DFT results

As2GeO5 [Cmc21]; SG4; volume: 14.3 Å³ per atom
rhombohedral TlRbTe [R3m]; revTPSS; calculated band gap: 1.56 eV
orthorhombic Ca4SrBa3Sb4 [Amm2]; HSE; volume: 37.2 Å³ per atom
cubic CaGeO3 perovskite; HISS; volume: 10.2 Å³ per atom [experimental value: CaGeO3 (Pnma): volume = 10.32 Å³/atom (diffraction)]
cubic AlCu2Ta [Fm-3m]; HSE; Poisson's ratio (Hill average): 0.362; longitudinal speed of sound in a polycrystal: 4.861 km/s; transverse speed of sound in a polycrystal: 2.260 km/s; elastic Debye temperature: 314.3 K
monoclinic ZnMnCl2 [C2/m], with the lattice vectors of MnHgCl2; GGA-PBEsol; net magnetic moment: 0.00 μB per atom
rhombohedral LaSeF [R-3m]; GGA-PBEsol (remark: without LO-TO splitting); highest zone-center phonon frequency: 363 cm⁻¹
RuTiAl [I4mm], +4.5% shear strain between [110] and [001]; r²SCAN; net magnetic moment: 0.32 μB per atom
monoclinic MgSr2B2S6 [C2/m]; r2SCAN+D3(BJ); hole mass (harmonic mean over directions): 0.680 m_e
GeSi3 [P-4m2], +0.8% uniaxial strain along [100]; r2SCANh; calculated band gap: 1.06 eV
hexagonal ZnTe [P6_3mc], (11-20) biaxial strain, ε = +2%; r²SCAN (remark: without LO-TO splitting); highest zone-center phonon frequency: 172 cm⁻¹ [experimental value: unstrained ZnTe (zinc blende, F-43m): highest zone-centre phonon = 177 cm⁻¹ (single crystal, 300 K, off-resonance Raman)]
hexagonal N [P6_3/mmc]; MACE-MPA-0+D3(BJ) (machine-learned potential); lowest optical phonon at the zone centre (negative if imaginary): -46.17 cm⁻¹
Ba3MgZn2Cu6 [C2/m]; GGA-PBEsol; formation energy: -0.07 eV per atom
rhombohedral AlIn5Sb6 [R3]; r²SCAN; density: 5.397 g/cm³; mean distance to the nearest neighbour: 2.768 Å; lattice constant a: 7.923 Å; lattice constant c: 22.61 Å; mean distance from the Sb site to its first shell of neighbours: 2.789 Å
MgY3O [Pm-3m], on the lattice of MgSc3O; GGA-PBEsol; density of states within about 0.2 eV of the Fermi level: 0.562 states/eV per atom
2H-YCuO2 [P63/mmc], +1.6% biaxial strain in the (10-10) plane, other dimensions held; r²SCAN; calculated smallest direct gap: 2.968 eV
tetragonal Cu8Co [I4/mmm]; GGA-PBEsol; transverse speed of sound in a polycrystal: 2.600 km/s; elastic Debye temperature: 388.2 K
BaSrBi2O2Te3 [Cm]; HSE12s (remark: doubtful); hole mass (harmonic mean over directions): 0.274 m_e
TaPt2Cu [I4/mmm]; EAM (force field) (remark: doubtful: it relaxed to a cell whose proportions differ from the given one's by over 8%); lowest optical phonon at the zone centre (negative if imaginary): 98.92 cm⁻¹
BaPdSn2 [R-3m]; r2SCAN+SOC; volume: 28.7 Å³ per atom
orthorhombic AlIrRuTa [Pmmm]; GGA-PBEsol; formation energy: -0.61 eV per atom
CaLuS2 [R-3m]; PET-OMat-S (machine-learned potential); lowest optical phonon at the zone centre (negative if imaginary): 141.9 cm⁻¹
2H-CuScO2 [P6_3/mmc], uniaxial strain ∥ [1-100]: -1%; HSE12; calculated band gap: 4.09 eV [experimental value: unstrained CuScO2 (3-layer polytype, R-3m): optical gap = 3.88 eV (powder, UV-vis absorption spectra)]
trigonal In2CH2 [P-3m1]; TM; calculated band gap: 0.91 eV